mBJ run on In3Tl2AlSb6 (C222) finished: calculated band gap = 0.00 eV
PET-OMat-S (machine-learned potential) run on orthorhombic lanthanum scandate (Pnma, #62), under biaxial strain of +1% in the (001) plane finished: volume = 13.7 Å³/atom [experiment: unstrained LaScO3 (Pnma): volume = 13.31 Å³/atom (diffraction)]
LDA run on AsInNV (P3m1, #156) finished: calculated band gap = 0.00 eV
HSE06+D3(BJ) run on Cu₇InO₄ (P2/m, #10), under an applied pressure of 8 GPa finished: calculated band gap = 0.00 eV